DFT results

| Formula | Symmetry | System | Method | Remark | Result | measured |
|---|---|---|---|---|---|---|
| Ba5Sb2OTe | #123 | - | DFT-HSE06 | - | computed min. direct gap 1.107 eV; isotropic shear modulus μ (Hill approximation) 19.96 GPa; Hill-averaged Young's modulus 50.18 GPa; elastic modulus C11 67.94 GPa; elastic modulus C12 20.31 GPa; elastic modulus C13 18.52 GPa | - |
| LaAg2BiO2Se2 | P4mm | - | DFT-PBEsol | doubtful | hole effective mass m_h* harmonically averaged over directions 1.032 m_e | - |
| Mg2Sc2Nb | #139 | - | DFT-r2SCAN | - | atomic volume 22 Å³ per atom | - |
| Zr2Nb3Cr | R-3m | - | DFT (LDA) | - | D(E) averaged from about 0.2 eV below to about 0.2 eV above E_F 1.603 states/eV per atom | - |
| La6CoSn2 | #189 | (0001) plane strained biaxially by +1.5% | DFT (LDA) | - | D(E) averaged from about 0.2 eV below to about 0.2 eV above E_F 1.363 states/eV per atom | - |
| Mg7Se5Te2 | R3m | - | DFT-r2SCAN | - | electron effective mass 0.22 m_e | - |
| Sc2AsSb | R-3m | - | rMS-RPBEl | - | D(E) averaged from about 0.4 eV below to about 0.4 eV above E_F 0.183 states/eV per atom | - |
| HgVF5 | C2/c | - | PBE+U | - | atomic volume 16 Å³ per atom | - |
| CaYCo2Al | #44 | - | DFT-HSE06 | doubtful: it relaxed to a cell whose proportions differ from the given one's by over 8% | E_f 0.1 eV atom⁻¹ | - |
| cadmium metasilicate | #14 | -2% axial strain in the [010] direction | DFT-HSE06 | - | computed band gap E_g 4.4 eV | unstrained CdSiO3 (P21/c): band gap 5.1 eV (powder, 10 K, synchrotron UV-VUV luminescence excitation edge) |
| HfCo2NiSi5 | P3m1 | - | DFT (LDA) | doubtful: it includes the strain energy of another functional's geometry | E_f -0.6 eV atom⁻¹ | - |
| ZrSn4S7Se3 | #156 | - | r2SCAN+rVV10 | - | computed min. direct gap 1.463 eV | - |